rhombohedral SrScHf2N4 (strontium scandium hafnium nitride) (R-3m, No. 166), (01-18)-oriented surface; PBEsol; surface energy per unit area: 1.20 J/m²
half-Heusler ZrIrAs (F-43m, No. 216), interstitial He atom; r2SCAN; change in total cell magnetisation on addition of one helium atom: 0.00 μ_B
hexagonal intermetallic HfPd2 (P6_222, No. 180); r2SCAN+rVV10; ΔHf: -0.78 eV/atom
ThPt12 (I4/mmm), (110) surface; PBEsol; work function Φ: 5.80 eV
monoclinic Ca2MgMoO6 (calcium magnesium molybdenum oxide) (P2_1/c, No. 14), (11-2)-oriented surface; PBEsol; surface energy per unit area: 1.13 J/m²
orthorhombic ScSbS3 (Pnma, No. 62); HSE06+D3; calculated E_gap: 2.04 eV
SrCu3O4 (Cmmm); r2SCAN+U; cell volume per atom: 13.3 Å³ per atom
CrB-type calcium monosilicide(010) slab; RPBE; adsorption energy of atomic nitrogen at the GGA-RPBE level: -0.43 eV
trigonal MgWSiO6(0001) slab (P312, No. 149); r2SCAN; ionization potential: 6.25 eV
Ba3HfSnSe4S3 (P63); r2SCAN+rVV10; ΔHf: -1.80 eV/atom
orthorhombic Sr3SiO(120) slab (Pnma, No. 62); r2SCAN+rVV10; surface energy per unit area: 0.92 J/m²
trigonal La2Bi3RhTe9 (lanthanum bismuth rhodium telluride) (P31m, No. 157); r2SCAN+rVV10; D_calc: 6.97 g cm⁻³; formation energy ΔEcp relative to the most competing phases: 169 meV per atom; atomisation energy per atom: 3.65 eV/atom
AcI3 (Cmcm); r2SCAN+rVV10; D_calc: 6.12 g cm⁻³; formation energy ΔEcp relative to the most competing phases: 6 meV per atom; atomisation energy per atom: 3.89 eV/atom
tetragonal intermetallic PtCu2Au5 (P4/mmm, No. 123); r2SCAN; modulus of rigidity (G): 42 GPa; Young's modulus E: 116 GPa
monoclinic MgCdGe2N4(010) slab (Pc, No. 7), against: water; band alignment in G0W0 (on r2SCAN's bands); quasiparticle ionisation energy (IE) from G_0W_0: 6.79 eV; EA (G0W0): 3.55 eV; G0W0 driving force for photocatalytic hydrogen evolution at pH 7: 0.47 eV; hole driving force for water oxidation (G0W0, pH 7): 1.54 eV; lesser of the water reduction and oxidation margins at pH 7 from G_0W_0 band edges of the most stable face: 0.47 eV
cubic ordered Mg0.25Cd0.75Se(110) slab (P-43m, No. 215); r2SCAN+rVV10; surface energy per unit area: 0.52 J/m²
hexagonal BaAlGe (barium aluminum germanide) (P-6m2, No. 187); r2SCAN; modulus of rigidity (G): 38 GPa; Young's modulus E: 90 GPa
tetragonal Pt7Ge (platinum germanide) (I4mm, No. 107); r2SCAN; ΔHf: -0.15 eV/atom
trigonal Ga6ThTe8 (gallium thorium telluride) (P-3m1, No. 164); r2SCAN+D4; D_calc: 5.83 g cm⁻³; formation energy ΔEcp relative to the most competing phases: 72 meV per atom
rhombohedral Na2Ti5B12 (sodium titanium boride) (R-3m, No. 166); r2SCAN+rVV10; D_calc: 3.67 g cm⁻³; formation energy ΔEcp relative to the most competing phases: 56 meV per atom; atomisation energy per atom: 6.25 eV/atom; DOS(EF): 0.15 per eV per atom
UTaN3 (Pnma); r2SCAN; net magnetic moment μ: 0.39 μB/atom
orthorhombic intermetallic CaAu(210) slab (Pnma, No. 62); r2SCAN; surface energy per unit area: 0.68 J/m²
CdGa2S4 (C2); HSEsol; cell volume per atom: 22.2 Å³ per atom [experiment: CdGa2S4 (I-4): volume 22.37 Å³/atom (diffraction)]
Maddrell's salt (sodium metaphosphate) (P2_1/c, No. 14); r2SCAN; ΔHf: -2.41 eV/atom [experiment: NaPO3 (rhomb): formation enthalpy -1220.1 kJ/mol, or -2.5291 eV/atom (298 K)]
tetragonal ZnGa2SnN4 (zinc gallium tin nitride) (I-42m, No. 121); r2SCAN; modulus of rigidity (G): 88 GPa; Young's modulus E: 226 GPa
tetragonal intermetallic TcGa2Al (P4_2/mnm, No. 136); r2SCAN; D_calc: 6.04 g cm⁻³; formation energy ΔEcp relative to the most competing phases: 153 meV per atom; atomisation energy per atom: 4.07 eV/atom; DOS(EF): 0.47 per eV per atom
monoclinic Ti8CN2 (C2/m, No. 12), neutral N-site vacancy, N-rich limit; r2SCAN; formation energy: 4.42 eV
NaBi (P4/mmm); r2SCAN; cell volume per atom: 28.2 Å³ per atom
trigonal ZrSeS (P-3m1, No. 164); r2SCAN; D_calc: 4.41 g cm⁻³; formation energy ΔEcp relative to the most competing phases: 6 meV per atom; atomisation energy per atom: 5.39 eV/atom
Ca2MgTeO6 (P21/c), (11-2) surface; r2SCAN; surface energy per unit area: 1.46 J/m²
NaWS4 (P1); r2SCAN+rVV10; formation energy ΔEcp relative to the most competing phases: 44 meV per atom
WPd12 (Im-3), (321) surface; r2SCAN; surface energy per unit area: 1.77 J/m²